r²SCAN run on CsCu4Se3 [P4/mmm] finished: density = 6.128 g/cc, mean distance to the closest neighbouring atom = 2.589 Å, lattice constant a = 4.076 Å, unit-cell parameter c = 10.18 Å, ⟨d⟩ from the Cs site to its 8 NNs = 3.669 Å [experiment: a = 4.09, c = 10.07 Å]
GW (G₀W₀@LDA) run on SnO2 (stannic oxide) [No. 137] finished: calculated min. direct gap = 2.121 eV [experiment: SnO2 (P42/mnm): band gap = 3.5 eV (n-type electrode)]
r²SCAN run on fluorite-type ScH2 [Fm-3m] finished: elastic tensor component C44 = 86.95 GPa, Poisson's ratio from the Hill-averaged bulk and shear moduli = 0.202, longitudinal acoustic velocity (polycrystalline average) = 8.397 km/s, speed of sound (shear waves, polycrystal) = 5.134 km/s, Debye characteristic temperature from elastic data = 809.8 K
PW91 run on Sc2InGaO6 [No. 164], under biaxial strain of +1.6% in the (0001) plane finished: calculated E_gap = 1.97 eV
LDA run on MnSnO4 [No. 65] finished: volume per atom = 10.4 Å³ per atom
r²SCAN run on VPt3Te8 [No. 10] (remark: doubtful: it includes the strain energy of another functional's geometry) finished: ΔEf = -0.41 eV/atom
r²SCAN run on HfZrTi2O8 [No. 89], uniaxial strain ∥ [110]: -1.5% finished: volume per atom = 10.4 Å³ per atom
HSE03 run on HfVO4 [No. 7], ferromagnetic order finished: magnetic moment = 0.17 μ_B/atom